DFT results

| Crystal | Symmetry | Case | Method | Remark | Result | expt. |
|---|---|---|---|---|---|---|
| triclinic Mn₆Sr₁₂O₂₃ | P-1 | - | r2SCAN+U+rVV10 | - | ΔH_f -2.77 eV/atom | - |
| orthorhombic Dy₂OS₂ | Pnma | - | r2SCAN | 4f moments left out | magnetic moment 0.00 Bohr magnetons per atom | - |
| La2Th2C3 | R-3m | - | r2SCAN | - | ΔH_f -0.35 eV/atom | - |
| trigonal Er₂AsCl₂ | P-3m1 | - | r2SCAN+rVV10 | - | modulus of rigidity (G) 22 GPa; elastic modulus (E) 54 GPa | - |
| mullite-type Al₂Fe₂Bi₂O₉ | - | - | r2SCAN | - | calculated band gap E_g 1.70 eV | - |
| YZn2 | Fd-3m | - | r2SCAN | - | magnetic moment 0.00 Bohr magnetons per atom | - |
| monoclinic tantalum triselenide (TaSe₃) | P2₁/m | (10-2)-oriented surface | rev-vdW-DF2 | - | work function 5.35 eV | - |
| alpha-cadmium diphosphide | - | - | r2SCAN | - | calculated band gap E_g 1.63 eV | CdP2 (phase not stated): band gap 1.93 eV (approximate) |
| CaNb3O6 | Immm | compare: elements | LDA | - | LDA-calculated energy gap 0.00 eV | - |
| orthorhombic RuYB₂ | Pnma | - | r2SCAN | - | average volume per atom 12.4 Å³ per atom | - |
| rhombohedral GaNiSr₂ | R3m | - | r2SCAN | - | modulus of rigidity (G) 6 GPa; elastic modulus (E) 17 GPa | - |
| tetragonal Fe₈Si | I4/mmm | - | r2SCAN | - | density ρ 7.47 g/cm^3; energy above the convex hull of competing phases 80 meV per atom; atomization energy per atom 4.70 eV/atom; N(E_F) 0.58 per eV per atom | - |
| CrB-type YSi | Cmcm | interstitial Cd | r2SCAN | - | binding energy of a single interstitial Cd atom -3.83 eV; relaxation volume of one Cd interstitial 26.0 Å³; change in total magnetic moment of the cell on adding one Cd atom 0.00 μB | - |
| α-bismuth orthotantalate | - | - | r2SCANh | - | calculated min. direct gap 4.40 eV; density ρ 9.12 g/cm^3; energy above the convex hull of competing phases -37 meV per atom | BiTaO4 (phase not stated): density 9.149 g/cm³ (from XRD lattice parameters); BiTaO4 (P-1): band gap 3.06 eV (powder, UV-vis diffuse reflectance) |
| Ta4AlC3 | P63/mmc | (0001) surface | r2SCAN | on the Al side of (0001), with the saddle 0.52 eV below the gas | r²SCAN barrier height E_b for dissociative chemisorption of gaseous NH₃ 0.00 eV | - |
| ScAlCO | P63mc | (10-10) surface | r2SCAN+rVV10 | - | semilocal EA 2.68 eV; semi-local DFT ionization potential (IP) 4.18 eV | - |